At the GGA-PBEsol level, the (010) surface of ZrTi3N4 in C2/m (7.6 Å film) shows a computed E_gap of 0.00 eV. At the HSE level, In2GaAl3N6 (indium gallium aluminum nitride) in No. 157 shows a computed E_gap of 2.59 eV. According to GGA-PBEsol, the (100) surface of intermetallic ThBi2 in No. 129 (9.0 Å thick film) has a computed E_gap of 0.00 eV. According to LDA (VWN), a sheet of NbSTe in No. 160 (2L) has a computed E_gap of 0.00 eV. At the LDA (VWN) level, HfZrSe2Te2 in No. 10 shows a computed E_gap of 0.00 eV. Measurements on MgSnO3 (phase not stated) find an optical gap of 3.38 eV (film, direct allowed, spray-deposited from 1:1 Mg:Sn solution, annealed at 500 C, Tauc plot). At the HSE06@PBE level, the (0001) surface of ilmenite-type magnesium metastannate (18.8 Å thick film) shows a computed E_gap of 4.54 eV. Experiment gives bulk MgO (Fm-3m) a band gap of 7.8 eV (direct). At the GGA-PBEsol level, the (110) surface of B1 magnesium oxide (8.9 Å thick film) shows a computed E_gap of 2.07 eV. In experiments on bulk SrO (Fm-3m), the band gap is 5.77 eV. According to PBE+SOC, the (001) surface of rock salt strontium oxide in No. 225 (15.6 Å thick film) (remark: doubtful: the pseudopotential, basis or grid may have caused an error) has a computed E_gap of 2.68 eV. According to GGA-PBEsol, Cd2AlGa3S8 (cadmium aluminum gallium sulfide) in No. 5 has a computed E_gap of 2.29 eV. As measured, KYS2 (R-3m) has a band gap of 4.01 eV (doped, band edge in photoluminescence excitation). At the r2SCAN+D3(BJ) level, the (11-20) surface of KYS2 (potassium yttrium sulfide) in No. 166 (8.1 Å thick film) shows a computed E_gap of 2.88 eV. According to HSE06@PBE, the (11-20) surface of GaAlN2 in P3m1 (6.3 Å film) has a computed E_gap of 3.55 eV. According to r²SCAN, NiIrGeSi in No. 25 has a computed E_gap of 0.00 eV. According to GGA-PBEsol, the (110) surface of TiZrCN in P4/mmm (4.5 Å film) has a computed E_gap of 0.00 eV. At the rev-vdW-DF2 level, a sheet of SnPtSe4 (tin platinum selenide) in No. 12 (2L) shows a computed E_gap of 0.51 eV. At the r²SCAN level, the (11-20) surface of Ge2SiC in R3m (8.8 Å film) shows a computed E_gap of 0.00 eV. At the HSE level, Cd2HfZrO6 in R3 shows a computed E_gap of 3.87 eV. Measurements on SiC (4H, P63mc) find a band gap of 3.26 eV (below 5 K). According to HSE, silicon carbide in No. 12 has a computed E_gap of 1.17 eV. At the HSE level, InGaAlAs3 (indium gallium aluminum arsenide) in No. 156 shows a computed E_gap of 1.03 eV. According to HSE, the (10-10) surface of lithium hexafluorostannate in No. 162 (17.5 Å thick film) has a computed E_gap of 7.76 eV. According to LDA, Ni2PClBr2 in Pmm2 has a computed E_gap of 0.00 eV. According to GLLB-SC, ordered Mg0.75Zn0.25Se in No. 8 has a computed E_gap of 3.75 eV. According to HSEsol, a sheet of ScAsSeTe2 has a computed E_gap of 0.73 eV. At the PBE+D3(BJ) level, ordered Ga2S1.5Te1.5 in No. 8 shows a computed E_gap of 0.00 eV. At the GGA-PBE level, Al2PAs in R-3m shows a computed E_gap of 0.00 eV. At the PBE0 level, TiGe2O6 in No. 5 shows a computed E_gap of 6.74 eV. According to GGA-PBEsol, KSbSe2 in No. 13 has a computed E_gap of 0.99 eV. According to HSE, a (110) film of copper(I) chloride (film thickness ~9 Å) has a computed E_gap of 2.75 eV. In experiments on AlSb (F-43m), the band gap is 1.6 eV (300 K). According to RPBE, AlSb in F-43m has a computed E_gap of 1.29 eV. As measured, CrSBr (Pmmn) has a band gap of 1.54 eV (FeOCl-type layered, scanning tunnelling spectroscopy). At the HSE03 level, CrSBr in Pmmn shows a computed E_gap of 1.53 eV. According to PBE0, Mg3Zn2CdO6 (magnesium zinc cadmium oxide) in No. 6 has a computed E_gap of 3.46 eV. At the GGA-PBEsol level, the (11-20) surface of ordered ZnS0.5Se0.5 in No. 160 (3.9 Å thick film) shows a computed E_gap of 2.65 eV. At the HSE03 level, Al2InGa3Sb6 (aluminum indium gallium antimonide) in No. 8 shows a computed E_gap of 0.58 eV.